Ni8Zn in I4/mmm by r2SCAN -> crystallographic density Dx 9.22 g/cm^3, energy relative to competing phases 22 meV/atom, cohesion energy 4.33 eV atom⁻¹, density of states at the Fermi energy 1.10 per eV per atom
MgMnGe in P4/nmm by r2SCAN -> maximum local magnetic moment 3.58 μB, net magnetization 0.00 T, magnitude of the spin polarisation P at the Fermi energy 0.00 %, E(lowest non-FM order) − E(FM) -151 meV per magnetic atom [measured: ordered moment 2.9 μB (powder, for Mn, 2 K, neutron diffraction)]
2H-SiC in P63mc by HSEsol -> calculated direct gap Eg^dir 5.01 eV, crystallographic density Dx 3.27 g/cm^3 [measured: density 3.2 g/cm³ (2H wurtzite, single crystal, X-ray density, X-ray diffraction); SiC (cubic, F-43m): smallest direct gap 6.0 eV (300 K)]
Ti3V3C in Fd-3m by r2SCAN -> K0 158 GPa
Sc2Ti3Si4(001) in P2_1/c by RPBE -> ΔE_ads(CO) at the RPBE level -2.64 eV
MgCdBr4 in I-4 by HSE06 -> calculated direct gap Eg^dir 4.73 eV, crystallographic density Dx 3.29 g/cm^3, energy relative to competing phases 47 meV/atom
Y27GeB53 in P-6m2 by r2SCAN -> net magnetic moment μ 0.00 Bohr magnetons per atom
ErPtGa in Pnma by r2SCAN -> modulus of rigidity 35 GPa, Young's modulus 95 GPa
Sc2HfN2 in R-3m by r2SCAN -> mean atomic volume 14.2 Å³/atom
Ti4SiN3 in P63/mmc, (10-10) surface by r2SCAN -> r2SCAN Ead(CO) -1.249 eV
Mg3Nb6O11 in P-3m1, V_{Nb}^0 center, μ_Nb at the Nb-rich limit by r2SCAN -> E_form 3.70 eV
LiPd2Tl(213) in I4/mmm by r2SCAN -> vacuum work function 3.81 eV
Tb2Au2In in P4/mbm by r²SCAN+rVV10 -> elongation ratio of the Wulff shape 1, equilibrium crystal shape (ECS) flatness 1.07, surface area fraction of the dominant form on the equilibrium crystal shape 38 %, weighted surface energy of the Wulff shape 1.33 J/m^2, E_f of a 5 nm nanoparticle -0.690 eV atom⁻¹, degree of sphericity of the equilibrium crystal habit 0.95
PtAu2Sn4(20-1) in C2/m by RPBE -> γ_surf 0.37 J/m^2
Y4GaGe3 in Pmm2 by r2SCAN -> average formation energy E_f for a vacancy set 1.89 eV
Ti4Cu2O in Fd-3m by r2SCAN -> crystallographic density Dx 6.02 g/cm^3, energy relative to competing phases -38 meV/atom, cohesion energy 5.15 eV atom⁻¹, density of states at the Fermi energy 0.56 per eV per atom